Calculated properties

Q: What does r2SCAN meta-GGA give for Ag$_3$As (Pm-3m)?
A: The formation energy from the elements is 0.3 eV/atom.

Q: What does r2SCAN meta-GGA give for Al$_2$Ni$_3$Sn (P-3m1)?
A: The formation energy from the elements is -0.4 eV/atom.

Task: estimate the PBEsol+D3(BJ) result for Rb2Cd2F4BrCl (I4mm) (remark: doubtful: it includes the strain energy of another functional's geometry).
Answer: formation energy from the elements -2.1 eV/atom

Task: estimate the MS-B86bl result for CdGa$_4$O$_{10}$Pb$_3$ (P1) (remark: doubtful: it includes the strain energy of another functional's geometry).
Answer: formation energy from the elements -1.3 eV/atom

Task: estimate the DFT (PBEsol) result for Se$_2$SnSr (Cm).
Answer: formation energy from the elements -1.3 eV/atom

Q: What does DFT-LDA give for Pt2Ag3 (R-3m) (remark: doubtful: it includes the strain energy of another functional's geometry)?
A: The formation energy from the elements is 0.0 eV/atom.

Q: What does DFT-LDA give for ZnAgGaTe3 (Cm)?
A: The formation energy from the elements is -0.3 eV/atom.

Q: What does mBEEF give for MgNb$_2$Ru$_3$ (P4/mmm)?
A: The formation energy from the elements is -0.4 eV/atom.

Task: estimate the SOGGA result for CdGa$_2$S$_3$Se (P1).
Answer: formation energy from the elements -0.6 eV/atom

Task: estimate the DFT-LDA result for ClIn (Cmcm) (remark: doubtful: it includes the strain energy of another functional's geometry).
Answer: formation energy from the elements -0.9 eV/atom
Measurements on ClIn (P213) find a formation enthalpy of -44.5 kcal/mol (298 K).

Q: What does r2SCAN meta-GGA give for ordered VSi$_{0.5}$Ge$_{0.5}$ (P2$_1$)?
A: The formation energy from the elements is -0.3 eV/atom.

Q: What does SCAN+rVV10 give for Ge$_2$Pb$_5$S$_5$Se$_2$ (R3m) (remark: doubtful: it includes the strain energy of another functional's geometry)?
A: The formation energy from the elements is -0.5 eV/atom.

Task: estimate the DFT (PBEsol) result for CuMoTi (P4/nmm).
Answer: formation energy from the elements -0.2 eV/atom

Q: What does r2SCAN meta-GGA give for GaN (P4$_2$/mnm)?
A: The formation energy from the elements is -0.6 eV/atom.
As measured, GaN (P63mc) has a formation enthalpy of -130 kJ/mol (a quantity whose measured values have been debated).

Task: estimate the MACE-MPA-0+D3(BJ) (machine-learned potential) result for CaS$_4$Se$_2$Zn$_5$ (P3m1).
Answer: formation energy from the elements -0.9 eV/atom

Task: estimate the DFT (PBEsol) result for NbTa$_2$W$_3$ (P4/mmm).
Answer: formation energy from the elements -0.1 eV/atom